Calculated properties

Q: What does r2SCAN meta-GGA give for Ti3Ni4 in R-3?
A: The a-axis lattice constant is 11.16 Å, the length of lattice vector c is 5.010 Å, the crystallographic density D_x is 6.976 g cm⁻³, the mean nearest-neighbor separation is 2.432 Å, the minimum first-shell coordination distance d_min of Ti is 2.420 Å and the largest Ti–ligand distance in the first coordination shell is 2.904 Å.
Measurements on it find a = 11.177, c = 5.058 Å (293 K, diffraction).

Q: What does rev-vdW-DF2 give for MnFeP2S6 in C2 (+0.75% [010] uniaxial strain)?
A: The a-axis lattice constant is 5.890 Å, the b is 10.29 Å, the length of lattice vector c is 6.582 Å, the crystallographic density D_x is 3.180 g cm⁻³, the mean nearest-neighbor separation is 2.143 Å and the minimum first-shell coordination distance d_min of S is 2.052 Å.

Q: What does DFT-LDA give for PbSnBi2 in R3m (at 4 GPa)?
A: The a-axis lattice constant is 4.129 Å, the crystallographic density D_x is 10.68 g cm⁻³, the mean nearest-neighbor separation is 3.059 Å, the minimum first-shell coordination distance d_min of Bi is 3.050 Å, the largest Bi–ligand distance in the first coordination shell is 3.150 Å and the dilatation ΔV/V is -6.922 %.

Q: What does rev-vdW-DF2 give for ordered GeS0.5Se0.5 in Pmn21?
A: The a-axis lattice constant is 3.787 Å, the b is 10.82 Å, the crystallographic density D_x is 4.769 g cm⁻³ and the mean nearest-neighbor separation is 2.514 Å.

Q: What does PBE+U give for YBi3Cr4O14 in R-3m?
A: The a-axis lattice constant is 7.221 Å and the length of lattice vector c is 17.71 Å.

Q: What does PBE+D3(BJ) give for 3R-molybdenum(IV) sulfide in R3m (ε_biax = +1.5% in the (0001) plane)?
A: The a-axis lattice constant is 3.199 Å, the length of lattice vector c is 17.82 Å, the crystallographic density D_x is 5.049 g cm⁻³, the mean nearest-neighbor separation is 2.409 Å, the minimum first-shell coordination distance d_min of Mo is 2.409 Å and the largest Mo–ligand distance in the first coordination shell is 2.410 Å.
When unstrained MoS2 (3R, R3m) is measured, a = 3.16, c = 18.33 Å and the density is 5.0098 g/cm³ (single crystal).

Q: What does PBE+U give for Mn2Co3NiO6 in C2/m?
A: The a-axis lattice constant is 5.491 Å, the b is 9.045 Å, the length of lattice vector c is 5.977 Å and the β (conventional cell) is 105.4 degrees.

Q: What does r2SCAN meta-GGA give for gamma-Si3N4 in Fd-3m?
A: The a-axis lattice constant is 7.731 Å, the crystallographic density D_x is 4.033 g cm⁻³ and the mean nearest-neighbor separation is 1.803 Å.
Experiment gives Si3N4 (Fd-3m) a = 7.738 Å (γ, spinel) and a density of 4.012 g/cm³ (γ (cubic spinel), polycrystal).

Task: estimate the DFT (PBE) result for rutile hafnium dioxide (ε_biax = -2% in the (001) plane).
Answer: a-axis lattice constant 4.762 Å, length of lattice vector c 3.267 Å, crystallographic density D_x 9.434 g cm⁻³, mean nearest-neighbor separation 2.062 Å, minimum first-shell coordination distance d_min of O 2.062 Å and largest O–ligand distance in the first coordination shell 2.092 Å
In the lab, unstrained HfO2 (tetragonal, P42/nmc) shows a density of 10 g/cm³ (high-temperature form).

Q: What does DFT (PBE) give for CdHg5S6 in Pm (ε_biax = -0.75% in the (001) plane)?
A: The a-axis lattice constant is 7.266 Å, the b is 4.201 Å, the length of lattice vector c is 10.42 Å, the crystallographic density D_x is 6.826 g cm⁻³, the mean nearest-neighbor separation is 2.578 Å and the minimum first-shell coordination distance d_min of Hg is 2.583 Å.

Q: What does DFT (PBEsol) give for a 2D slab of InSbSe3?
A: The a-axis lattice constant is 3.946 Å, the b is 6.870 Å, the mean nearest-neighbor separation is 2.747 Å and the geometric thickness (center to center of the outermost atoms) is 6.702 Å.

Task: estimate the r2SCAN+rVV10 result for GaAl2B3N6 in P3m1 (pressure: 6 GPa).
Answer: a-axis lattice constant 2.772 Å, length of lattice vector c 14.29 Å, crystallographic density D_x 4.192 g cm⁻³, mean nearest-neighbor separation 1.713 Å, minimum first-shell coordination distance d_min of N 1.556 Å and largest N–ligand distance in the first coordination shell 1.919 Å

Q: What does PBE+D3(BJ) give for ScB5N6 in R32 (pressure: 0.5 GPa)?
A: The a-axis lattice constant is 4.622 Å, the length of lattice vector c is 18.19 Å, the crystallographic density D_x is 2.710 g cm⁻³, the mean nearest-neighbor separation is 1.507 Å, the minimum first-shell coordination distance d_min of N is 1.382 Å and the largest N–ligand distance in the first coordination shell is 1.542 Å.

Task: estimate the DFT (PBE) result for CaCdPCl in Pmm2.
Answer: a-axis lattice constant 4.407 Å, b 5.163 Å, length of lattice vector c 4.275 Å, crystallographic density D_x 3.737 g cm⁻³ and mean nearest-neighbor separation 2.628 Å

Q: What does PBE+U give for Na2VTeO6 in R3?
A: The a-axis lattice constant is 5.277 Å and the length of lattice vector c is 16.06 Å.

Q: What does DFT (PBEsol) give for PbSnSSe in Pmm2?
A: The a-axis lattice constant is 4.183 Å, the b is 5.925 Å, the length of lattice vector c is 4.284 Å, the crystallographic density D_x is 6.834 g cm⁻³, the mean nearest-neighbor separation is 2.861 Å and the minimum first-shell coordination distance d_min of S is 2.755 Å.

Task: estimate the DFT (PBEsol) result for brannerite-type cadmium metavanadate in C2/m (ε_biax = +3% in the (010) plane).
Answer: a-axis lattice constant 9.658 Å, b 3.476 Å, length of lattice vector c 7.159 Å, crystallographic density D_x 4.666 g cm⁻³, mean nearest-neighbor separation 1.779 Å and minimum first-shell coordination distance d_min of V 1.666 Å
In the lab, CdV2O6 (C2/m) shows a = 9.37, c = 6.955 Å (powder X-ray diffraction, on the paper's own axes). In the lab, unstrained CdV2O6 (C2/m) shows a density of 4280 kg/m³, or 4.28 g/cm³.

Q: What does DFT (PBEsol) give for anatase-type zirconium oxide (ε_biax = +2% in the (001) plane)?
A: The a-axis lattice constant is 4.081 Å, the length of lattice vector c is 10.40 Å, the crystallographic density D_x is 4.725 g cm⁻³, the mean nearest-neighbor separation is 2.095 Å, the minimum first-shell coordination distance d_min of Zr is 2.095 Å and the largest Zr–ligand distance in the first coordination shell is 2.128 Å.
In experiments on unstrained ZrO2 (phase not stated), the density is 5.7 g/cm³ (298 K).

Task: estimate the DFT (PBEsol) result for Ta2NbSi6 in C222 (ε_biax = +2% in the (001) plane).
Answer: a-axis lattice constant 4.860 Å, b 8.421 Å, length of lattice vector c 6.517 Å, crystallographic density D_x 7.761 g cm⁻³, mean nearest-neighbor separation 2.568 Å and minimum first-shell coordination distance d_min of Nb 2.601 Å

Q: What does DFT (PBEsol) give for ZrTa2NbN4 in P2/m?
A: The a-axis lattice constant is 5.400 Å, the b is 3.118 Å, the length of lattice vector c is 5.419 Å, the crystallographic density D_x is 11.62 g cm⁻³, the mean nearest-neighbor separation is 2.191 Å and the β (conventional cell) is 109.4 degrees.

Q: What does DFT (PBE) give for MnFePt2 in I-4m2?
A: The a-axis lattice constant is 3.776 Å, the length of lattice vector c is 8.016 Å, the crystallographic density D_x is 14.55 g cm⁻³, the mean nearest-neighbor separation is 2.670 Å, the minimum first-shell coordination distance d_min of Mn is 2.670 Å and the largest Mn–ligand distance in the first coordination shell is 2.753 Å.

Q: What does r2SCAN meta-GGA give for TiVO4 in Pnc2 (-3% [001] uniaxial strain) (remark: doubtful: the run may have ended in a false, metastable or unconverged electronic or spin state)?
A: The a-axis lattice constant is 4.903 Å, the b is 4.555 Å, the crystallographic density D_x is 4.557 g cm⁻³, the mean nearest-neighbor separation is 1.857 Å, the minimum first-shell coordination distance d_min of V is 1.847 Å and the largest V–ligand distance in the first coordination shell is 2.008 Å.

Task: estimate the DFT (PBEsol) result for ordered Hf0.5Zr0.5Se2 in R-3m (ε_biax = -0.5% in the (0001) plane).
Answer: a-axis lattice constant 4.929 Å, length of lattice vector c 17.91 Å, crystallographic density D_x 7.739 g cm⁻³, mean nearest-neighbor separation 2.663 Å, minimum first-shell coordination distance d_min of Hf 2.642 Å and largest Hf–ligand distance in the first coordination shell 2.862 Å

Q: What does DFT (PBE) give for BaPt2S3 in P41212 (ε_biax = +0.8% in the (001) plane)?
A: The a-axis lattice constant is 6.922 Å, the length of lattice vector c is 12.32 Å, the crystallographic density D_x is 7.019 g cm⁻³, the mean nearest-neighbor separation is 2.473 Å, the minimum first-shell coordination distance d_min of Pt is 2.315 Å and the largest Pt–ligand distance in the first coordination shell is 2.357 Å.
As measured, unstrained BaPt2S3 (P41212) has a = 6.765, c = 12.349 Å (diffraction).

Q: What does DFT (PBE) give for a sheet of P?
A: The a-axis lattice constant is 3.306 Å, the b is 4.629 Å, the mean nearest-neighbor separation is 2.228 Å and the geometric thickness (center to center of the outermost atoms) is 2.111 Å.

Task: estimate the DFT (PBEsol) result for Au2CuSn3 in C2/m (-1% uniaxial strain along [010]).
Answer: a-axis lattice constant 22.34 Å, b 4.220 Å, length of lattice vector c 5.367 Å, crystallographic density D_x 10.68 g cm⁻³, mean nearest-neighbor separation 2.703 Å and minimum first-shell coordination distance d_min of Cu 2.679 Å

Task: estimate the DFT (PBEsol) result for lead zirconate titanate 50/50 in P4/mmm.
Answer: a-axis lattice constant 4.055 Å, length of lattice vector c 8.024 Å, crystallographic density D_x 8.176 g cm⁻³ and mean nearest-neighbor separation 2.140 Å

Task: estimate the PBE+D3(BJ) result for MoSSe in P3m1.
Answer: a-axis lattice constant 3.211 Å, length of lattice vector c 24.81 Å, crystallographic density D_x 6.206 g cm⁻³ and mean nearest-neighbor separation 2.454 Å
Experiment gives MoSSe (P3m1) a = 3.25 Å (film, 1 layer, 13 K, STM height profile).

Task: estimate the r2SCAN meta-GGA result for ordered Ge0.5Si0.5O2 in P21 (pressure: 2 GPa).
Answer: a-axis lattice constant 4.776 Å, b 8.129 Å, length of lattice vector c 5.002 Å, crystallographic density D_x 3.196 g cm⁻³, mean nearest-neighbor separation 1.629 Å and minimum first-shell coordination distance d_min of Si 1.598 Å

Task: estimate the DFT (PBE) result for hexagonal Ni2In in P63/mmc.
Answer: a-axis lattice constant 4.320 Å, length of lattice vector c 5.257 Å, crystallographic density D_x 9.077 g cm⁻³ and mean nearest-neighbor separation 2.539 Å
Experiment gives it a = 4.265, c = 5.163 Å (diffraction).

Q: What does DFT (PBE) give for zirconium diarsenide in Pnma (ε_biax = +1.5% in the (100) plane)?
A: The a-axis lattice constant is 6.786 Å, the b is 3.774 Å, the length of lattice vector c is 9.263 Å, the crystallographic density D_x is 6.750 g cm⁻³, the mean nearest-neighbor separation is 2.764 Å and the minimum first-shell coordination distance d_min of As is 2.620 Å.
In experiments on ZrAs2 (Pnma), a = 6.801, b = 3.689, c = 9.027 Å (diffraction, on the paper's own axes).

Q: What does r2SCAN meta-GGA give for BeZnSTe in Cm?
A: The a-axis lattice constant is 12.69 Å, the b is 3.902 Å, the length of lattice vector c is 6.828 Å, the crystallographic density D_x is 4.667 g cm⁻³, the mean nearest-neighbor separation is 2.268 Å and the β (conventional cell) is 99.95 degrees.